First-principles data

rhombohedral BaC2F2O6Pb2 (R-3m) was studied in HSE06@PBE, where its calculated Eg (direct) equals 5.335 eV. orthorhombic nickel monosilicide (NiSi) (Pmmn) (uniaxially strained by -0.75% along [100]) was studied in PET-OMat-S (machine-learned potential), where its mean atomic volume equals 11.5 A^3/atom. Experiment gives unstrained NiSi (Pnma) a volume of 12.09 Å³/atom (diffraction). cubic Dy2Mn2O7 (Fd-3m) was studied in PBE+U, where its mean atomic volume equals 11.4 A^3/atom. Within SevenNet-0+D3(BJ) (machine-learned potential), tetragonal yttrium orthoaluminate (YAlO3) (I4/mcm) is found to have a lowest q = 0 optical phonon frequency ν_opt (minus sign if imaginary) of -153.9 cm⁻¹. Within PET-MAD-S 1.6+D3(BJ) (machine-learned potential), layered hexagonal scandium mononitride is found to have a Voigt–Reuss–Hill shear modulus of 67.20 GPa, a modulus of elasticity (Hill average) of 176.9 GPa and a Poisson's ratio (Hill) of 0.316. Within PBE+D3(BJ), Al4S3Se3 (P2/m) (-0.75% uniaxial strain along [100]) is found to have a CBM effective mass of 0.29 m0. cubic F6RuTl3 (Fm-3m) was studied in DFT-PBE, where its mean atomic volume equals 19.9 A^3/atom. Within PET-OMat-S (machine-learned potential), WO3 (P4/nmm) (+2.25% uniaxial strain along [001], other dimensions held) (remark: doubtful) is found to have an energy relative to the unstrained structure of 5.579 meV/atom and a stress along the uniaxial loading direction (positive for tension) of 4.884 GPa. tetragonal NNbO (I41md) (uniaxially strained by +2% along [110], zero transverse strain) was studied in HSE06@PBE, where its calculated band gap equals 2.45 eV. When NNbO (P21/c) is measured, the band gap is 2.1 eV (film). A 2D sheet of CuMoO6Te was studied in DFT-PBEsol, where its conduction band minimum below the vacuum level equals 6.46 eV. monoclinic C4PdPtRb4 (C2/m) (sheared by +1.5% between the [010] and [100] axes) was studied in DFT-PBEsol, where its energy relative to the unstrained structure equals 0.148 meV/atom and its τ equals 0.148 GPa. PdAs2 (I4/mmm) was studied in PBE+D3(BJ), where its mean atomic volume equals 17.0 A^3/atom. Measurements on PdAs2 (Pa-3) find a volume of 17.81 Å³/atom (diffraction). Within DFT-PBE, tetragonal Ga4Pd4SrZr (P4mm) (-3% (001) biaxial strain) is found to have a calculated band gap of 0.00 eV. hexagonal Fe3GeZr2 (P63/mmc) (uniaxially strained by +3% along [0001]) was studied in DFT-PBE, where its avg. transverse strain εT equals -0.592 %. wurtzite zinc sulphide (P63mc) (biaxially strained by +2.4% in the (0001) plane, cell otherwise fixed) was studied in DFT-PBE (remark: without LO-TO splitting), where its top zone-centre optical mode equals 307 cm⁻¹. Experiment gives unstrained ZnS (F-43m) a highest zone-centre phonon of 276.9 cm⁻¹ (inelastic neutron scattering at room temperature). MoSeS (P-6m2) was studied in GFN1-xTB (tight binding) (remark: doubtful: it relaxed to a cell whose proportions differ from the given one's by over 8%), where its mean atomic volume equals 19.1 A^3/atom.